optB88-vdW run on CoNiAl2 (Fm-3m, #225) finished: magnetization M = 0.15 μB/atom
PBEsol run on LiVF4 (I41md), +3.6% biaxial strain in the (100) plane finished: magnetization M = 0.33 μB/atom
PBEsol run on stannite Cu2MnSnS4 finished: magnetization M = 0.61 μB/atom [expt.: saturation moment per atom = 0.5875 μB (in a saturating field, 1.4 K, vibrating-sample magnetometry)]
PBE run on Y3Co6Ga2 (Im-3m, #229) finished: magnetization M = 0.43 μB/atom
r²SCAN run on FeCoPdNi (Pmmm, #47) finished: magnetization M = 1.47 μB/atom [expt.: FeCoPdNi (alloy, Fm-3m): saturation moment per atom = 1.453 μB (50 K, isothermal magnetization)]
BLYP run on Zr2VSe6, 2D slab finished: magnetization M = 0.13 μB/atom
LDA (VWN) run on TaWCrN3 (P3m1, #156) (remark: doubtful: the result may owe much to the strain of another method's geometry) finished: magnetization M = 0.26 μB/atom
r²SCAN run on MgFeZn8O10 (P1, #1) finished: magnetization M = 0.21 μB/atom
PBE run on MnAu2 (I4/mmm, #139), at the lattice parameters of BeAu2 finished: magnetization M = 1.28 μB/atom [expt.: unstrained MnAu2 (I4/mmm): saturation moment per atom = 1.16 μB (in a saturating field, field-induced ferromagnetic state, above 20 kOe)]
revPBE run on ilmenite-type SnMnO3, under 2.5 GPa pressure finished: magnetization M = 0.00 μB/atom
WC run on CoSi (P4/mmm, #123) finished: magnetization M = 0.22 μB/atom
PW91 run on Ba2FeNbO6 (P4/mmm, #123) finished: magnetization M = 0.42 μB/atom
r²SCAN run on CrNbTe4 (Cmmm, #65) finished: magnetization M = 0.52 μB/atom
PBE run on Fe7Ge4 (P-6m2, #187) finished: magnetization M = 1.18 μB/atom
r²SCAN run on CrN (I4/mmm, #139), under biaxial strain of +2.4% in the (001) plane, other dimensions fixed finished: magnetization M = 0.00 μB/atom
PBEsol run on hcp Ni (P63/mmc) finished: magnetization M = 0.65 μB/atom [expt.: Ni (fcc, Fm-3m): saturation moment per atom = 0.6 μB]